DFT results

compound; symmetry; system; theory; computed direct gap E_g,dir [eV]; expt.
Ba2HfO6Pb; P4/mmm, #123; +3% isotropic strain within the (001) plane; HSE06@PBE; 1.688; -
Ge2As2Te5; P-3m1; -1% biaxial strain in the (0001) plane; HSE06@PBE; 0.647; -
rock-salt FLi; -; -; GW (G0W0@PBE); 13.29; band gap = 14.2 eV (bulk)
alpha-cristobalite GeO2; -; +1.6% isotropic strain within the (110) plane; HSE06@PBE; 5.298; unstrained GeO2 (rutile, P42/mnm): band gap = 4.68 eV (10 K, optical absorption)
alumotantite (AlO4Ta); -; -; DFT-LDA; 3.216; -
O4SiZr; R-3m, #166; -; RPBE; 3.990; -
wurtzite AlN; P63mc; +1.12% shear strain between [1-100] and [0001]; HSE06@PBE; 5.531; unstrained AlN (adamantine, P63mc): band gap = 6.2 eV (300 K)
AlClO; -; isolated sheet, at the lattice parameters of FeOCl; DFT (PBEsol); 5.934; -
F3Li2Na; I4/mmm, #139; +1% uniaxial deformation along [001]; HSE06@PBE; 9.461; -
HfZr3S8; I-42m; -; DFT (PBE); 1.147; -
HfO8TiZr2; Pm, #6; [010], [100] shear strain component = +1.2%; r2SCAN meta-GGA; 2.768; -
YScAlN3; I4mm; -; DFT (PBEsol); 0.418; -
SSeW; P-3m1, #164; -0.75% uniaxial deformation along [11-20]; DFT-LDA; 1.734; SSeW (alloy, P63/mmc): optical gap = 1.77 eV (1 layer, micro-photoluminescence peak)
K2BiSbTe4; C2/m; -; PBE0; 2.502; -
MgPbSeTe; P3m1, #156; at 3 gigapascals; GW (G0W0@PBE); 1.571; -
B2NP; Pmm2, #25; at 1.5 gigapascals; rev-vdW-DF2; 1.476; -
ScGaAl2N4; P3m1; -1.5% biaxial strain in the (0001) plane; GW (G0W0@PBEsol); 4.414; -
GaIn3SSe3; P3m1, #156; (0001) in-plane biaxial strain of +1.5%, no out-of-plane cell relaxation; HSE06@PBE; 0.852; -
ClFPb; P63/mmc, #194; +1% uniaxial deformation along [0001]; HSE06 hybrid DFT; 4.629; unstrained ClFPb (P4/nmm): optical gap = 4.59 eV (single crystal, transmission edge)
beta-Ga2O3; C2/m; +3% biaxial strain in the (001) plane; HSE06@PBE; 3.132; unstrained Ga2O3 (β, C2/m): smallest direct gap = 4.9 eV (ARPES)
Rb2O6IBr; Cm; -; HSE06@PBE; 4.070; -
GaInN2; P-4m2, #115; -; WC; 0.278; In0.5Ga0.5N (alloy, wurtzite, P63mc): band gap = 1.75 eV (film, 295 K, optical absorption)
Cd5S2Se2Te; I-4m2, #119; -; r2SCAN meta-GGA; 0.853; -
C6Si5Sn; Pm, #6; -1.5% isotropic strain within the (001) plane; PBE0@PBE; 2.498; -